First-principles data

Experimentally, unstrained ZnO (phase not stated) has a density of 5.68 g/cm³ (single crystal, hexagonal, class 6mm). With DFT (r2SCAN), we obtain for ZnO (P3m1) ((0001) in-plane biaxial strain of +2.4%) a lattice parameter a of 3.315 angstrom, a length of lattice vector c of 15.34 angstrom, a density ρ of 5.556 g/cm³, a mean nearest-neighbor separation of 1.993 angstrom, a minimum distance from O to its nearest neighbors of 1.992 angstrom and a longest O–neighbour distance in the first coordination sphere of 2.001 angstrom. Calculations on V2CSb (P6_3/mmc) (same cell size and shape as Ti2CSb) with DFT-PBEsol yield a DOS within ~0.2 eV of E_F of 0.973 states/eV per atom, a C11 of 184.1 GPa, a C12 of 89.09 GPa, a C13 of 26.21 GPa, a C33 of 121.5 GPa and a C44 of -18.67 GPa. Calculations on Cs2CdSbH (P2_1/m) with PET-OMat-S (machine-learned potential) yield an average volume per atom of 40.5 Å³/atom. Calculations on SrIrNi (Imma) with PBEsol+DMFT yield a largest persistent d-electron local moment in the paramagnet of 0.177 Bohr magnetons, a largest instantaneous d-shell magnetic moment of 0.982 Bohr magnetons and a QP mass enhancement of 1.445. Calculations on Pb3STeSe (C2/m) ((100) in-plane biaxial strain of -1.2%) with AM05 yield an electron band mass of 0.13 m_0. With r²SCAN+SOC, we obtain for WC2 (R-3m) a heat of formation of 1.09 eV/atom. Calculations on Hf3ZrSb2As2 (P3m1) with hybrid DFT (HSE06) yield a calculated energy gap of 0.00 eV. With vdW-DF2, we obtain for WMo3 (Fm-3m) (external pressure of 5 GPa) a modulus of rigidity (Hill average) of 119.2 GPa, a modulus of elasticity (Hill average) of 309.8 GPa, a C11 of 445.5 GPa, a C12 of 163.9 GPa, a C44 of 106.6 GPa and a polycrystalline Poisson's ratio ν (Hill average) of 0.300. Calculations on NaAlSe2 (I-42d) with DFT-PBEsol yield an orientationally averaged effective hole mass (harmonic average) of 0.549 m_0, a C11 of 66.48 GPa, a C12 of 24.83 GPa, a C13 of 26.33 GPa and a C33 of 23.97 GPa. With DFT-PBEsol, we obtain for InV4Cu3O12 (Im-3) a calculated energy gap of 0.00 eV. With DFT (r2SCAN), we obtain for Mn2Pt3 (I4/mmm) (remark: not the ground state) an average volume per atom of 15.1 Å³/atom. Calculations on MnGaAl3 (Imma) (+0.75% biaxial strain in the (001) plane) with PET-OMat-S (machine-learned potential) yield an average volume per atom of 15.8 Å³/atom. With DFT (LDA), we obtain for Ru3CuAl2 (P3m1) an average volume per atom of 13.1 Å³/atom. As measured, TiS2 (C2/m) at ambient pressure has a volume of 39.12 Å³/atom (diffraction). Calculations on TiS2 (R-3m) (external pressure of 1 GPa) with rev-vdW-DF2 yield an average volume per atom of 19.9 Å³/atom. With rSCAN, we obtain for NaAlSiSe4 (I-4) (remark: doubtful) an orientationally averaged effective hole mass (harmonic average) of 1.439 m_0. With MACE-MPA-0 (machine-learned potential), we obtain for HfNb2TiO8 (P2/m) a modulus of rigidity (Hill average) of 75.62 GPa, a modulus of elasticity (Hill average) of 201.7 GPa, a polycrystalline Poisson's ratio ν (Hill average) of 0.334, a polycrystalline longitudinal sound velocity of 6.998 km/s, a transverse acoustic velocity v_T in polycrystalline form of 3.495 km/s and a Debye temperature Θ_D from the average sound velocity of 508.9 K. Calculations on TaW3Si8 (C2/m) ([001]–[010] shear strain: +3.6%) with DFT-PBEsol yield a calculated energy gap of 0.00 eV. When unstrained NbS (P63/mmc) is measured, the volume is 15.42 Å³/atom (diffraction). Calculations on NiAs-type NbS (P63/mmc) (-1.5% uniaxial strain along [11-20]) with optB88-vdW yield an average volume per atom of 15.7 Å³/atom. With BEEF-vdW, we obtain for WCo2Ni (P4/mmm) (ε_[001] = -1.2%, uniaxial) a mean magnitude of the group velocity on the Fermi surface of 2.232 10⁵ m/s, a ΔE vs. the undeformed cell of 1.264 meV atom⁻¹ and a tension-positive uniaxial stress of -2.730 GPa. With DFT (LDA), we obtain for Au5Zn3 (P4/mmm) ((001) in-plane biaxial strain of +1.5%) a DOS within ~0.2 eV of E_F of 0.235 states/eV per atom. With PET-OMAD-S+D3(BJ) (machine-learned potential), we obtain for Hf2SnSSe5 (P3m1) ((0001) in-plane biaxial strain of +2%) a ΔE vs. the undeformed cell of 7.313 meV atom⁻¹ and a half-trace of the in-plane stress tensor (compression negative) of 2.512 GPa. With r²SCAN+D3(BJ), we obtain for Ti3VC2P2 (P-3m1) an average volume per atom of 12.0 Å³/atom. With PET-OMAD-S (machine-learned potential), we obtain for Ag3TlGa2Te6 (I-4) a C44 of 21.57 GPa, a polycrystalline Poisson's ratio ν (Hill average) of 0.345, a polycrystalline longitudinal sound velocity of 3.215 km/s, a transverse acoustic velocity v_T in polycrystalline form of 1.563 km/s and a Debye temperature Θ_D from the average sound velocity of 165.8 K. Calculations on Ti5Mo3C2N2 (C2) with DFT (r2SCAN) yield an average volume per atom of 12.7 Å³/atom.